Calculated properties

* ZrGaAl2 in I4/mmm, (101) surface: r2SCAN work function 4.50 eV
* Cd3 Mg1 Se4 in Pmn21: r²SCAN+rVV10 formation energy -0.91 eV per atom
* (001) B3 Cr5 surface in I4/mcm, without spin polarization: r2SCAN work function 4.75 eV [experiment: B3 Cr5 (I4/mcm): work function = 2.74 eV (298 K)]
* In6 Ir1 O12 in R-3: r²SCAN+rVV10 calculated band gap 0.84 eV
* 1T-MoS2 in P-3m1: rev-vdW-DF2 volume 17.6 Å³ per atom [experiment: MoS2 (R3m): volume = 17.61 Å³/atom (diffraction)]
* paraelectric LiNbO3: r²SCAN+rVV10 volume 10.6 Å³ per atom [experiment: volume = 10.29 Å³/atom (diffraction)]
* Bi1 La3 O6 in R-3: r2SCAN elongation of the equilibrium shape 1, flatness of the equilibrium shape 1.14, mean surface energy of the equilibrium shape 0.732 J/m², formation energy of a 5 nm particle -2.948 eV per atom, sphericity of the equilibrium shape 0.94
* Cu3 K1 O32 W8 Y4 in C2: HSE06 calculated band gap 2.58 eV